Simulation summary

1. NaK₂P (Fm3̄m): DFT-PBEsol formation energy per atom -0.11 eV/atom
2. Y₁₀PN (P2/m): optB88-vdW DOS near EF (about ±0.4 eV) 1.208 states/eV per atom
3. AlGa₄N₅ (I4/m): PET-OMAD-S+D3(BJ) (machine-learned potential) Voigt–Reuss–Hill shear modulus 166.5 GPa, VRH-averaged elastic modulus E 408.0 GPa, single-crystal elastic constant C11 429.9 GPa, single-crystal elastic constant C12 138.2 GPa, single-crystal elastic constant C13 176.0 GPa, single-crystal elastic constant C33 386.8 GPa
4. Al₄N₃P (Cm): PET-MAD-S 1.6 (machine-learned potential) Voigt–Reuss–Hill shear modulus 90.03 GPa, VRH-averaged elastic modulus E 227.8 GPa, highest Γ-point phonon frequency of the simulation cell 663.0 cm⁻¹, Voigt-Reuss-Hill Poisson ratio ν_VRH 0.265, theoretical Vickers hardness (Hv, empirical model) 13.59 GPa, longitudinal wave speed cL in a polycrystal 9.717 km/s
5. Mg₂Cd₂SeS₃ (Pmm2): DFT-PBEsol average volume per atom 19.3 Å³ per atom
6. VNb₂W₃ (P4/mmm): DFT-HSE06 DOS near EF (about ±0.2 eV) 0.634 states/eV per atom
7. CdMg₂ZnSeTe₃ (Amm2): DFT-PBEsol mh* (harmonic average over directions) 0.289 m_0, Voigt–Reuss–Hill shear modulus 14.78 GPa, VRH-averaged elastic modulus E 39.62 GPa, Voigt-Reuss-Hill Poisson ratio ν_VRH 0.340, longitudinal wave speed cL in a polycrystal 3.604 km/s
8. AuAsSe₄ (P1̄): PET-OMat-S+D3(BJ) (machine-learned potential) average volume per atom 27.0 Å³ per atom
9. CdHgZn₂S₄ (R3m): DFT-PBEsol (remark: without LO-TO splitting) ω_max(Γ) 331 cm⁻¹
10. V₃Mo (Fm3̄m): LAK calculated energy band gap 0.00 eV
11. BaMoO₄ (P2₁/m): PET-OMAD-S (machine-learned potential) (remark: without LO-TO splitting) ω_max(Γ) 893 cm⁻¹ [lab value: BaMoO4 (I41/a): highest zone-centre phonon = 892 cm⁻¹ (spontaneous Raman)]
12. Ta2Nb4Mo5W (Cm): DFT-r2SCAN average volume per atom 16.7 Å³ per atom
13. CaAgBi (F4̄3m): PET-OMat-S (machine-learned potential) average volume per atom 28.5 Å³ per atom
14. VSe (P6₃/mmc): DFT-r2SCAN (remark: not the ground state) cell length a 3.789 Å, lattice constant c 6.199 Å, mass per unit volume 5.598 g/cc, average nearest-neighbour interatomic distance 2.681 Å, distance from selenium to the closest atom in its first coordination shell 2.681 Å, maximum first-shell bond length around selenium 2.681 Å [lab value: a = 3.587, c = 5.989 Å (hexagonal)]
15. ZrVLi (P4/nmm), at 2.5 GPa: WC DOS near EF (about ±0.2 eV) 0.856 states/eV per atom
16. ZrNbAl₄ (P6/mmm): DFT-r2SCAN mass per unit volume 4.736 g/cc, average nearest-neighbour interatomic distance 2.696 Å, cell length a 4.434 Å, lattice constant c 6.014 Å, mean separation ⟨d⟩ between niobium and its 14 closest neighbors 2.939 Å, mean separation ⟨d⟩ between zirconium and its 14 closest neighbors 3.011 Å